| Compound | Symmetry | Case | Theory | Remark | Result | observed |
|---|---|---|---|---|---|---|
| InAlS3 | No. 194 | - | PBEsol | - | effective mass of electrons 0.15 m₀ | - |
| CaCdSn2 | No. 123 | -1.2% biaxial strain in the (001) plane | PBE | - | lowest optical-branch frequency at the BZ center (negative for an imaginary mode) 56.66 cm^-1 | - |
| Ga3AlO6 | No. 8 | +1% uniaxial strain along [010] | PBEsol | - | strain-induced change in total energy 0.800 meV per atom; σ_uniaxial (tensile > 0) 2.751 GPa | - |
| Zr2Co2In | No. 127 | +1.5% uniaxial strain along [100] | PBEsol | - | cell volume per atom 16.5 Å^3/atom | - |
| Rb2PdC2 | No. 164 | +1.5% biaxial strain in the (0001) plane | PBE | - | εzz (z normal to the (0001) plane) -0.118 % | - |
| AgCu2Sb | No. 216 | - | PBEsol | - | DOS near EF (about ±0.2 eV) 0.336 states/eV per atom; Fermi-surface average of vF 6.284 10⁵ m/s | - |
| Pb2HfTiO6 | No. 25 | - | PBEsol | without LO-TO splitting | highest-frequency Γ mode without LO–TO splitting 725 cm^-1 | - |
| La2NiO4 | No. 69 | - | PBEsol | - | cell volume per atom 13.0 Å^3/atom | La2NiO4 (Cmce): volume = 13.47 Å³/atom (diffraction) |